| Crystal | Symmetry | Method | Remark | Result | lab value |
|---|---|---|---|---|---|
| lithium indium oxide | P4$_1$2$_1$2 | r²SCAN | - | ΔH$_f$ -1.85 eV per atom | - |
| r-BS | R-3m | r2SCAN+rVV10 | - | incompressibility 60 GPa | bulk modulus 42.2 GPa (rhombohedral r-BS, powder, 300 K, synchrotron X-ray diffraction in diamond anvil cell) |
| CuBF$_5$ | P2$_1$ | r²SCAN | - | net magnetic moment μ 0.00 μ_B/atom | - |
| La$_5$Pt$_2$In$_4$ | Pbam | r²SCAN | - | computed band gap 0.00 eV | - |
| Mg$_5$Ag | Pmmn | r²SCAN | - | ΔH$_f$ -0.06 eV per atom | - |
| Na$_2$Sr$_2$NCl$_3$ | R-3m | HSE06 under pressure (with r2SCAN's cells and pressures) | - | derivative of the HSE06 energy gap with respect to ln V -4.34 eV; HSE06 minimum direct gap deformation potential dE_g^dir/d ln V -4.46 eV | - |
| K$_3$Mg$_2$SbO$_6$ | C2/m | r²SCAN | - | net magnetic moment μ 0.00 μ_B/atom | - |
| LiAlP$_2$S$_6$ | C2/c | r2SCAN+rVV10 | - | ΔH$_f$ -0.77 eV per atom | - |
| Na$_2$FeTeO$_6$ | R3 | r2SCAN+U | - | computed minimum vertical gap between the valence and conduction bands 0.57 eV | - |
| Cr$_3$VO$_6$ | R-3 | r2SCAN+U | - | net magnetic moment μ 0.00 μ_B/atom | - |
| LiNi$_5$O$_5$F | P4/mmm | r2SCAN+U | - | net magnetic moment μ 0.00 μ_B/atom | - |
| Lu$_3$TaO$_7$ | R3m | r2SCANh | - | ΔH$_f$ -3.54 eV per atom | - |
| Ti2Ta2VC5 | I4/mmm | r²SCAN | - | net magnetic moment μ 0.00 μ_B/atom | - |
| Ba$_2$PBr | Fd-3m | r2SCAN+rVV10 | - | volume per atom 36.7 Å^3/atom | - |
| LaCr$_3$O$_6$ | C2/m | r2SCAN+U | - | ΔH$_f$ -2.74 eV per atom | - |
| O'3-sodium nickelate | - | r2SCAN+U | - | ρ$_{calc}$ 4.80 g/cm3; energy relative to competing phases -39 meV atom⁻¹ | density 4.72 g/cm³ (monoclinic low-temperature form) |
| Ni$_7$Te$_3$ | I4/mmm | r2SCAN+rVV10 | - | ρ$_{calc}$ 9.15 g/cm3; energy relative to competing phases 139 meV atom⁻¹; cohesive energy (E$_{coh}$) 4.18 eV per atom; DOS(E$_F$) 0.93 per eV per atom | - |
| Eu$_2$Y$_3$P$_4$ | R-3m | r²SCAN | the magnetic order is undecided | net magnetic moment μ 1.65 μ_B/atom | - |
| sodium hydrogen fluoride | R-3m | r²SCAN | - | ρ$_{calc}$ 2.22 g/cm3; energy relative to competing phases -31 meV atom⁻¹; cohesive energy (E$_{coh}$) 3.68 eV per atom | density 2.14 g/cm³ |
| LaAuO$_2$ | R-3m | HSE06 | - | computed band gap 3.72 eV | - |
| rhombohedral lanthanum chromium oxide | - | r²SCAN | - | largest local moment 2.32 μ_B; magnetisation μ$_{0M}$ 0.00 T; energetic preference for ferromagnetism over the lowest-lying alternative ordering -85 meV per magnetic atom | LaCrO3 (orthorhombic perovskite, Pnma): ordered moment 2.5 μB (for Cr, neutron diffraction) |
| rubidium orthovanadate | I-43m | r²SCAN | - | ΔH$_f$ -2.26 eV per atom | - |
| SrHgBi | P-6m2 | r²SCAN | - | ΔH$_f$ -0.54 eV per atom | - |
| Cs$_2$CuO$_2$ | Ibam | r2SCAN+rVV10 | - | computed band gap 0.67 eV | - |
| diarsenic trioxide | R3m | HSE06 | - | computed band gap 4.40 eV | As2O3 (monoclinic, P21/c): band gap 4.0 eV |
| Tl$_3$CrS$_4$ | I-43m | r2SCAN+rVV10 | the magnetic order is undecided | net magnetic moment μ 0.12 μ_B/atom | - |
| Cs2NaEuBr6 | Fm-3m | the free ion's multiplets | - | 300 K effective moment of the f-block ion in the free-ion limit 3.1 μ_B | - |
| Sc4Fe2AlSi3 | Cm | r²SCAN | - | volume per atom 17.0 Å^3/atom | - |
| FeGaTeO$_6$ | Cmmm | r2SCAN+U | - | net magnetic moment μ 0.00 μ_B/atom | - |
| RbCr$_5$Te$_6$Se$_2$ | C2/m | r2SCAN, averaged at 300 K | - | average hole effective mass 0.73 mₑ | - |
| CeCo₅P₃ | Cmcm | r²SCAN | - | ρ$_{calc}$ 7.65 g/cm3; cohesive energy (E$_{coh}$) 4.92 eV per atom; DOS(E$_F$) 0.52 per eV per atom | - |
| half-Heusler TiIrSn | - | r²SCAN | - | incompressibility 158 GPa | - |